Calculated properties

[PBEsol] tetragonal ordered AlAs0.8Sb0.2 (#119), +1% biaxial strain in the (001) plane, other dimensions held (remark: without LO-TO splitting): top zone-centre optical mode = 365 cm-1
[PET-OMat-S (machine-learned potential)] trigonal silver aluminum telluride (AgAlTe2) (#164), -1.5% biaxial strain in the (0001) plane (remark: without LO-TO splitting): top zone-centre optical mode = 261 cm-1
[MACE-MPA-0 (machine-learned potential)] gallium selenide (GaSe), free-standing 2D crystal (remark: without LO-TO splitting): top zone-centre optical mode = 281 cm-1
[CHGNet 0.3.0 (machine-learned potential)] germanium (Ge) (remark: without LO-TO splitting): top zone-centre optical mode = 157 cm-1 [experiment: highest zone-centre phonon 301 cm⁻¹ (diamond type, Raman scattering)]
[vdW-DF-cx] monoclinic indium monosulfide (InS) (#12), on the lattice of InSe (remark: without LO-TO splitting): top zone-centre optical mode = 264 cm-1 [experiment: unstrained InS (Pnnm): highest zone-centre phonon 317.6 cm⁻¹ (single crystal, 300 K, Raman scattering)]
[PET-MAD-S 1.6 (machine-learned potential)] Al4PSb2As (Pmm2), at 4 GPa (remark: without LO-TO splitting): top zone-centre optical mode = 416 cm-1
[PBEsol] cubic Ag2O (Pn-3m), -1.6% biaxial strain in the (001) plane (remark: without LO-TO splitting): top zone-centre optical mode = 578 cm-1 [experiment: unstrained Ag2O (Pn-3m): highest zone-centre phonon 540 cm⁻¹ (powder, 300 K, far-infrared absorption)]
[PET-OMat-S (machine-learned potential)] SrCaRuTaO6 (F-43m) (remark: without LO-TO splitting): top zone-centre optical mode = 844 cm-1
[r²SCAN+rVV10] hexagonal boron nitride (BN) (#187), +1% biaxial strain in the (0001) plane (remark: without LO-TO splitting): top zone-centre optical mode = 1312 cm-1 [experiment: unstrained BN (hexagonal, AA' stacking, P63/mmc): highest zone-centre phonon 1367 cm⁻¹ (infrared spectroscopy)]
[PET-MAD-S 1.6 (machine-learned potential)] rhombohedral ordered RuGe0.25Si0.75 (#146) (remark: without LO-TO splitting): top zone-centre optical mode = 400 cm-1
[MACE-MPA-0+D3(BJ) (machine-learned potential)] rhombohedral Al2InN5Sc2 (#160) (remark: without LO-TO splitting): top zone-centre optical mode = 683 cm-1
[PET-MAD-S 1.6 (machine-learned potential)] tetragonal ordered HgS0.5Se0.5 (#115), +0.5% uniaxial strain along [001] (remark: without LO-TO splitting): top zone-centre optical mode = 218 cm-1
[PET-OMat-S (machine-learned potential)] rhombohedral AuGaTe2 (#160) (remark: without LO-TO splitting): top zone-centre optical mode = 192 cm-1
[PBE] trigonal Al3O6Sc (#164), at 4 GPa (remark: without LO-TO splitting): top zone-centre optical mode = 756 cm-1
[Stillinger-Weber (force field)] orthorhombic CdHg3STe3 (#25) (remark: without LO-TO splitting): top zone-centre optical mode = 326 cm-1
[PET-OMat-S (machine-learned potential)] tetragonal AgAl4Pd (#123) (remark: without LO-TO splitting): top zone-centre optical mode = 313 cm-1
[r2SCAN] wurtzite GaAs (P63mc) (remark: without LO-TO splitting): top zone-centre optical mode = 271 cm-1 [experiment: GaAs (P63mc): highest zone-centre phonon 267 cm⁻¹ (nanostructure, Raman scattering at room temperature)]
[PBEsol] rhombohedral As3Ga7P4 (#146) (remark: without LO-TO splitting): top zone-centre optical mode = 370 cm-1
[PBEsol] rhombohedral C2SiTi (#160) (remark: without LO-TO splitting): top zone-centre optical mode = 753 cm-1
[MACE-MPA-0 (machine-learned potential)] hcp scandium (#194) (remark: without LO-TO splitting): top zone-centre optical mode = 224 cm-1 [experiment: highest zone-centre phonon 230.5 cm⁻¹ (inelastic neutron scattering)]
[PET-OMAD-S (machine-learned potential)] CdBeSeTe (P3m1) (remark: without LO-TO splitting): top zone-centre optical mode = 454 cm-1
[PET-OMat-S+D3(BJ) (machine-learned potential)] CuPt-ordered InP0.5As0.5 (remark: without LO-TO splitting): top zone-centre optical mode = 302 cm-1
[PBE] hcp magnesium (#194) (remark: without LO-TO splitting): top zone-centre optical mode = 258 cm-1 [experiment: highest zone-centre phonon 7.23 THz (hcp, 290 K, Γ3+ mode, from force-constant fit to measured phonon data)]
[SevenNet-l3i5 (machine-learned potential)] rhombohedral Na2NbO6Ta (#146) (remark: without LO-TO splitting): top zone-centre optical mode = 892 cm-1